Simulation summary

Calculations on strontium tellurate (100) (Pbcn, #60) (8.4 Å slab) with HSE06 hybrid DFT yield a calculated band gap of 3.23 eV. Calculations on TaZr2Si2 (100) (P4/mbm, #127) (13.7 Å slab) with HSE06 hybrid DFT yield a calculated band gap of 0.00 eV. Calculations on Ge2C (110) (I4_1/amd, #141) (14.7 Å slab) with DFT (PBEsol) yield a calculated band gap of 0.00 eV. Calculations on the (100) surface of Mg3Y2Co2 (Cmmm) (5.6 Å film) with HISS yield a calculated band gap of 0.00 eV. Calculations on ZnCdSSe (100) (Pmn2_1, #31) (6.1 Å slab) with HSE06 hybrid DFT yield a calculated band gap of 3.03 eV. In experiments on Cd0.5Zn0.5S0.5Se0.5 (wurtzite, P63mc), the band gap is 2.43 eV (film, 300 K, optical transmission). With DSH, we obtain for Al4GaInP2Sb4 (Cm, #8) a calculated band gap of 1.43 eV. Calculations on a sheet of Ge2SnF8 (C2/m) (2 layers) with DFT-LDA yield a calculated band gap of 3.31 eV. With HISS+SOC, we obtain for BiSF (Pnma, #62) a calculated band gap of 2.37 eV. Calculations on the (100) surface of CaGa4 (I4/mmm) (13.0 Å film) with HSE06 hybrid DFT yield a calculated band gap of 0.00 eV. With HSE06 hybrid DFT, we obtain for the (10-10) surface of LaRuIn (P-62m) (6.4 Å film) a calculated band gap of 0.00 eV. With HSE06 hybrid DFT, we obtain for aluminium orthovanadate (Cmcm, #63) a calculated band gap of 4.83 eV. With DFT-LDA, we obtain for ZnRuZr2 (P4/mmm, #123) a calculated band gap of 0.00 eV.